With GW (G0W0@r²SCAN), we obtain for B₂SbAs (space group Cm) (+2% uniaxial strain along [100]) a theoretical band-gap energy of 1.22 eV.
Calculations on PbSe (space group I4/mmm) with rev-vdW-DF2 yield a theoretical band-gap energy of 0.55 eV. Experimentally, PbSe (phase not stated) has a band gap of 0.27 eV (300 K, direct, at L point).
Calculations on Tl₂SnCl₆ (thallium hexachlorostannate) (space group Fm3̄m) (+1.5% biaxial strain in the (001) plane) with GW (G0W0@PBE) yield a theoretical band-gap energy of 4.26 eV.
With HSE06, we obtain for CuNbO₃ (space group C2/m) (+1.5% uniaxial strain along [100]) a theoretical band-gap energy of 2.38 eV. When unstrained CuNbO3 (C2/m) is measured, the band gap is 1.89 eV (powder, diffuse reflectance).
With r²SCAN0, we obtain for wurtzite-stannite CZSiS (+4.5% uniaxial strain along [010], other dimensions held) a theoretical band-gap energy of 3.56 eV. As measured, unstrained Cu2ZnSiS4 (orthorhombic, wurtzite-derived, Pmn21) has a band gap of 3.25 eV.
Calculations on CsKTeF₆ (space group P312) (+1.2% shear strain between [0001] and [11-20]) with r2SCAN yield a theoretical band-gap energy of 4.51 eV.
Calculations on CsAgCdSe2 (space group I-4m2) (on the lattice of CsAgCdTe2) with GW (G0W0@r²SCAN) yield a theoretical band-gap energy of 1.72 eV.
With PBEsol, we obtain for Cs₂La₂TeSe₃ (space group P3m1) a theoretical band-gap energy of 1.57 eV.